{"compound": "cubic intermetallic ScRhZn₄", "space_group": "F4̄3m, no. 216", "method": "r²SCAN shifted to the HSE06 gap", "n(0)": 5.02, "ion-clamped dielectric constant": 25.2, "n(589 nm)": 5.98, "direct optical absorption onset E_onset at 1 μm⁻¹ [eV]": 0.91, "calculated absorption edge offset above Eg [eV]": 0.36, "direct optical absorption onset E_onset at 10 μm⁻¹ [eV]": 1.23}
{"compound": "monoclinic CsNaCl₂O₆", "space_group": "C2/c, no. 15", "method": "r²SCAN shifted to the HSE06 gap", "n(0)": 1.55, "ion-clamped dielectric constant": 2.41, "n(589 nm)": 1.57, "Δn(λ → ∞)": 0.153, "refractive-index anisotropy at 589 nm": 0.161, "Abbe no.": 56}
{"compound": "tetragonal RuInSbO₆", "space_group": "P4₂nm, no. 102", "method": "r²SCAN shifted to the HSE06 gap", "n(0)": 2.26, "ion-clamped dielectric constant": 5.12, "n(589 nm)": 2.38, "Δn(λ → ∞)": 0.178, "refractive-index anisotropy at 589 nm": 0.213, "direct optical absorption onset E_onset at 1 μm⁻¹ [eV]": 2.53}
{"compound": "orthorhombic bismuth tantalum tungsten oxide BiTaW₂O₁₀", "space_group": "Amm2, no. 38", "method": "r²SCAN shifted to the HSE06 gap", "n(0)": 2.37, "ion-clamped dielectric constant": 5.62, "n(589 nm)": 2.52, "Δn(λ → ∞)": 0.256, "refractive-index anisotropy at 589 nm": 0.293, "direct optical absorption onset E_onset at 1 μm⁻¹ [eV]": 2.80}
{"compound": "hexagonal americium chloride AmCl₃", "space_group": "P6₃/m, no. 176", "method": "r²SCAN shifted to the HSE06 gap", "n(0)": 1.96, "ion-clamped dielectric constant": 3.84, "n(589 nm)": 2.06, "Δn(λ → ∞)": 0.127, "refractive-index anisotropy at 589 nm": 0.213, "direct optical absorption onset E_onset at 1 μm⁻¹ [eV]": 2.78}
{"compound": "cubic perovskite TaKO₃", "method": "r²SCAN shifted to the HSE06 gap", "n(0)": 2.11, "ion-clamped dielectric constant": 4.45, "n(589 nm)": 2.18, "Abbe no.": 22, "direct optical absorption onset E_onset at 1 μm⁻¹ [eV]": 4.24, "calculated absorption edge offset above Eg [eV]": 0.66, "observed": "refractive index = 2.2256 (single crystal, at 633 nm, refractive index at 1539 nm), electronic permittivity = 4.592"}
{"compound": "trigonal Mg₅O₉H₈", "space_group": "P3̄m1, no. 164", "method": "r²SCAN+rVV10 shifted to the HSE06 gap", "n(0)": 1.58, "ion-clamped dielectric constant": 2.48, "n(589 nm)": 1.59, "Δn(λ → ∞)": 0.035, "refractive-index anisotropy at 589 nm": 0.033, "Abbe no.": 69}
{"compound": "KInZrCl6", "space_group": "P-31c", "method": "r²SCAN+rVV10 shifted to the HSE06 gap", "n(0)": 1.87, "ion-clamped dielectric constant": 3.51, "n(589 nm)": 1.95, "Δn(λ → ∞)": 0.026, "refractive-index anisotropy at 589 nm": 0.026, "Abbe no.": 13}
{"compound": "triclinic C₁₇H₁₉ClN₂O", "space_group": "P1̄, no. 2", "method": "r²SCAN+rVV10 shifted to the HSE06 gap", "n(0)": 1.89, "ion-clamped dielectric constant": 3.57, "n(589 nm)": 2.09, "Δn(λ → ∞)": 0.640, "refractive-index anisotropy at 589 nm": 1.019, "direct optical absorption onset E_onset at 1 μm⁻¹ [eV]": 2.55}
{"compound": "tetragonal ordered Rb₀.₅K₁.₅S", "space_group": "P4̄m2, no. 115", "method": "r²SCAN+rVV10 shifted to the HSE06 gap", "n(0)": 1.76, "ion-clamped dielectric constant": 3.10, "n(589 nm)": 1.83, "Δn(λ → ∞)": 0.001, "refractive-index anisotropy at 589 nm": 0.001, "Abbe no.": 14}
{"compound": "monoclinic CuBiTeO₆", "space_group": "P2/c, no. 13", "method": "r²SCAN shifted to the HSE06 gap", "n(0)": 2.26, "ion-clamped dielectric constant": 5.12, "n(589 nm)": 2.96, "Δn(λ → ∞)": 0.291, "refractive-index anisotropy at 589 nm": 0.713, "direct optical absorption onset E_onset at 1 μm⁻¹ [eV]": 1.92}
{"compound": "rhombohedral Y₂GeCl₂", "space_group": "R3̄m, no. 166", "method": "r²SCAN+rVV10 shifted to the HSE06 gap", "n(0)": 3.32, "ion-clamped dielectric constant": 11.0, "n(589 nm)": 2.23, "Δn(λ → ∞)": 0.992, "refractive-index anisotropy at 589 nm": 1.168, "direct optical absorption onset E_onset at 1 μm⁻¹ [eV]": 1.03}
{"compound": "K2SrUTe4", "space_group": "P2/m", "method": "r²SCAN+rVV10 shifted to the HSE06 gap", "n(0)": 2.32, "ion-clamped dielectric constant": 5.39, "n(589 nm)": 2.59, "Δn(λ → ∞)": 0.184, "refractive-index anisotropy at 589 nm": 0.374, "direct optical absorption onset E_onset at 1 μm⁻¹ [eV]": 2.03}
{"compound": "tetragonal PCl₇", "space_group": "P4̄2₁m, no. 113", "method": "r²SCAN+rVV10 shifted to the HSE06 gap", "n(0)": 1.87, "ion-clamped dielectric constant": 3.49, "n(589 nm)": 1.94, "Δn(λ → ∞)": 0.140, "refractive-index anisotropy at 589 nm": 0.167, "Abbe no.": 16}
{"compound": "rhombohedral calcium iridium oxide Ca₃IrO₆", "space_group": "R3̄, no. 148", "method": "r²SCAN shifted to the HSE06 gap", "n(0)": 2.21, "ion-clamped dielectric constant": 4.87, "n(589 nm)": 2.51, "Δn(λ → ∞)": 0.067, "refractive-index anisotropy at 589 nm": 0.155, "direct optical absorption onset E_onset at 1 μm⁻¹ [eV]": 2.31}
{"compound": "hexagonal Mn₄OF₆", "space_group": "P6₃mc, no. 186", "method": "r²SCAN+U shifted to the HSE06 gap", "n(0)": 1.64, "ion-clamped dielectric constant": 2.69, "n(589 nm)": 1.66, "Δn(λ → ∞)": 0.013, "refractive-index anisotropy at 589 nm": 0.014, "Abbe no.": 49}
{"compound": "K2MnHf2Se6", "space_group": "C2/m", "method": "r²SCAN+rVV10 shifted to the HSE06 gap", "n(0)": 2.52, "ion-clamped dielectric constant": 6.35, "n(589 nm)": 2.87, "Δn(λ → ∞)": 0.316, "refractive-index anisotropy at 589 nm": 0.621, "direct optical absorption onset E_onset at 1 μm⁻¹ [eV]": 2.24}
{"compound": "Cs2Cd2S3", "space_group": "C2/m", "method": "r²SCAN+rVV10 shifted to the HSE06 gap", "n(0)": 2.11, "ion-clamped dielectric constant": 4.47, "n(589 nm)": 2.23, "Δn(λ → ∞)": 0.085, "refractive-index anisotropy at 589 nm": 0.119, "direct optical absorption onset E_onset at 1 μm⁻¹ [eV]": 2.64}
{"compound": "YSc2PuO8", "space_group": "Cmmm", "method": "r²SCAN shifted to the HSE06 gap", "n(0)": 2.25, "ion-clamped dielectric constant": 5.04, "n(589 nm)": 2.40, "Δn(λ → ∞)": 0.138, "refractive-index anisotropy at 589 nm": 0.169, "direct optical absorption onset E_onset at 1 μm⁻¹ [eV]": 2.73}
{"compound": "Pa2O4S", "space_group": "R-3m", "method": "r²SCAN shifted to the HSE06 gap", "n(0)": 2.82, "ion-clamped dielectric constant": 7.94, "n(589 nm)": 3.17, "Δn(λ → ∞)": 0.024, "refractive-index anisotropy at 589 nm": 0.018, "direct optical absorption onset E_onset at 1 μm⁻¹ [eV]": 2.56}
{"compound": "rhombohedral strontium nickel oxide Sr₉Ni₇O₂₁", "space_group": "R3̄c, no. 167", "method": "r²SCAN+U shifted to the HSE06 gap", "n(0)": 2.25, "ion-clamped dielectric constant": 5.07, "n(589 nm)": 2.42, "Δn(λ → ∞)": 0.159, "refractive-index anisotropy at 589 nm": 0.212, "direct optical absorption onset E_onset at 1 μm⁻¹ [eV]": 2.69}
{"compound": "monoclinic C₅H₅N₅", "space_group": "P2₁/c, no. 14", "method": "r²SCAN+rVV10 shifted to the HSE06 gap", "n(0)": 1.76, "ion-clamped dielectric constant": 3.11, "n(589 nm)": 1.80, "Δn(λ → ∞)": 0.288, "refractive-index anisotropy at 589 nm": 0.308, "Abbe no.": 33}
{"compound": "orthorhombic cesium thallium chloride CsTl₃Cl₄", "space_group": "Cmmm, no. 65", "method": "r²SCAN shifted to the HSE06 gap + SOC", "n(0)": 1.96, "ion-clamped dielectric constant": 3.84, "n(589 nm)": 2.04, "Δn(λ → ∞)": 0.005, "refractive-index anisotropy at 589 nm": 0.006, "Abbe no.": 16}
{"compound": "triclinic Na₂Mg(SO₃)₂·2H₂O", "space_group": "P1̄, no. 2", "method": "r²SCAN+rVV10 shifted to the HSE06 gap", "n(0)": 1.58, "ion-clamped dielectric constant": 2.49, "n(589 nm)": 1.59, "Δn(λ → ∞)": 0.098, "refractive-index anisotropy at 589 nm": 0.102, "Abbe no.": 56}
{"compound": "rhombohedral ZnLiPO₄", "space_group": "R3, no. 146", "method": "r²SCAN shifted to the HSE06 gap", "n(0)": 1.59, "ion-clamped dielectric constant": 2.54, "n(589 nm)": 1.61, "Δn(λ → ∞)": 0.011, "refractive-index anisotropy at 589 nm": 0.012, "Abbe no.": 74}
{"compound": "rhombohedral Ca₂NCl", "space_group": "R3̄m, no. 166", "method": "r²SCAN shifted to the HSE06 gap", "n(0)": 2.04, "ion-clamped dielectric constant": 4.15, "n(589 nm)": 2.12, "Δn(λ → ∞)": 0.010, "refractive-index anisotropy at 589 nm": 0.007, "Abbe no.": 17}
{"compound": "rhombohedral Sr₂BaTeO₆", "space_group": "R3̄, no. 148", "method": "r²SCAN shifted to the HSE06 gap", "n(0)": 1.82, "ion-clamped dielectric constant": 3.31, "n(589 nm)": 1.85, "Δn(λ → ∞)": 0.019, "refractive-index anisotropy at 589 nm": 0.020, "Abbe no.": 46}
{"compound": "Ta3TeI7", "space_group": "P63mc", "method": "r²SCAN+rVV10 shifted to the HSE06 gap", "n(0)": 2.87, "ion-clamped dielectric constant": 8.25, "n(589 nm)": 2.87, "Δn(λ → ∞)": 0.211, "refractive-index anisotropy at 589 nm": 0.249, "direct optical absorption onset E_onset at 1 μm⁻¹ [eV]": 1.30}
{"compound": "hexagonal CaSHI", "space_group": "P6₃mc, no. 186", "method": "r²SCAN+rVV10 shifted to the HSE06 gap", "n(0)": 1.90, "ion-clamped dielectric constant": 3.60, "n(589 nm)": 1.95, "Δn(λ → ∞)": 0.005, "refractive-index anisotropy at 589 nm": 0.010, "Abbe no.": 26}
{"compound": "rhombohedral ordered Hf₀.₇₅Ti₀.₂₅Se₂", "space_group": "R3̄m, no. 166", "method": "r²SCAN+rVV10 shifted to the HSE06 gap", "n(0)": 3.35, "ion-clamped dielectric constant": 11.2, "n(589 nm)": 4.45, "Δn(λ → ∞)": 0.817, "refractive-index anisotropy at 589 nm": 1.455, "direct optical absorption onset E_onset at 1 μm⁻¹ [eV]": 0.78}
{"compound": "orthorhombic cesium lanthanum copper selenide CsLa₂CuSe₄", "space_group": "Cmcm, no. 63", "method": "r²SCAN+rVV10 shifted to the HSE06 gap", "n(0)": 2.46, "ion-clamped dielectric constant": 6.05, "n(589 nm)": 2.66, "Δn(λ → ∞)": 0.122, "refractive-index anisotropy at 589 nm": 0.199, "direct optical absorption onset E_onset at 1 μm⁻¹ [eV]": 2.93}
{"compound": "benitoite-type CdKP₃O₉", "method": "r²SCAN shifted to the HSE06 gap", "n(0)": 1.56, "ion-clamped dielectric constant": 2.42, "n(589 nm)": 1.57, "Δn(λ → ∞)": 0.022, "refractive-index anisotropy at 589 nm": 0.023, "Abbe no.": 77}